Simulation summary

When zero-dimensional perovskite tetracesium lead hexabromide [R3̄c, #167] is calculated with r2SCAN+rVV10, harmonic (remark: without LO-TO splitting), the top optical phonon is 126 cm⁻¹. As measured, Cs4PbBr6 (R-3c) has a highest zone-centre phonon of 126 cm⁻¹ (film, Raman spectroscopy). When zircon-type ScPO4 [I41/amd] is calculated with r2SCANh (remark: without LO-TO splitting), the top optical phonon is 1099 cm⁻¹. We ran PET-OMAD, harmonic, on a structure that the potential relaxed and DFT didn't on 312 MAX phase Ti₃GeC₂ (remark: without LO-TO splitting) and found that its top optical phonon is 666 cm⁻¹. As measured, Ti3GeC2 (P63/mmc) has a highest zone-centre phonon of 664 cm⁻¹ (highest Raman-active mode, A1g, Raman spectroscopy). We ran rVV10 on Cr2O3 [R-3c] (remark: without LO-TO splitting) and found that its top optical phonon is 623 cm⁻¹. We ran B3LYP on matlockite-type bismuth oxybromide (remark: it relaxed far from the starting structure; without LO-TO splitting) and found that its top optical phonon is 499 cm⁻¹. We ran PBE+D3 on KNb3O8 [Cmcm] (remark: without LO-TO splitting) and found that its top optical phonon is 971 cm⁻¹. When zincochromite (zinc chromite) is calculated with DFT (PBEsol) (remark: without LO-TO splitting), the top optical phonon is 668 cm⁻¹. Experiment gives ZnCr2O4 (Fd-3m) a highest zone-centre phonon of 684 cm⁻¹ (cubic normal spinel, powder, 300 K, Raman). We ran r2SCAN, harmonic on rutile zinc fluoride [P4₂/mnm, #136] (remark: without LO-TO splitting) and found that its top optical phonon is 521 cm⁻¹. In experiments on ZnF2 (P42/mnm), the highest zone-centre phonon is 522 cm⁻¹ (rutile, single crystal, B2g mode). When 1T-ZrS2 [P-3m1] is calculated with DFT (PBEsol) (remark: without LO-TO splitting), the top optical phonon is 323 cm⁻¹. Experimentally, it has a highest zone-centre phonon of 332.7 cm⁻¹ (1T trigonal (phase I), powder, Raman scattering). When Li3NiCoMnO6 [C2] is calculated with MS2 (remark: without LO-TO splitting), the top optical phonon is 614 cm⁻¹. When zinc-blende CuCl [F-43m] is calculated with HSEsol (remark: without LO-TO splitting), the top optical phonon is 170 cm⁻¹. When it is measured, the highest zone-centre phonon is 166 cm⁻¹ (4.2 K, inelastic neutron scattering). When zinc-blende mercury selenide [F4̄3m, #216] is calculated with rVV10 (remark: without LO-TO splitting), the top optical phonon is 114 cm⁻¹. Experiment gives it a highest zone-centre phonon of 132 cm⁻¹ (far-infrared reflectivity). We ran rVV10 on alpha-MoO3 [Pnma] (remark: without LO-TO splitting) and found that its top optical phonon is 994 cm⁻¹. In experiments on it, the highest zone-centre phonon is 992 cm⁻¹ (alpha, orthorhombic layered, 300 K, micro-Raman). We ran AM05 on Ruddlesden-Popper Sr2TiO4 [I4/mmm] (remark: without LO-TO splitting) and found that its top optical phonon is 553 cm⁻¹. Experiment gives it a highest zone-centre phonon of 578 cm⁻¹ (powder, Raman). We ran optB88-vdW on CsCl-type TlI [Pm-3m] (remark: without LO-TO splitting) and found that its top optical phonon is 33 cm⁻¹. Experiment gives it a zone-centre TO phonon of 52 cm⁻¹ (CsCl type). We ran r2SCAN meta-GGA on Na2Ti3O7 [P21/m] (remark: without LO-TO splitting) and found that its top optical phonon is 910 cm⁻¹.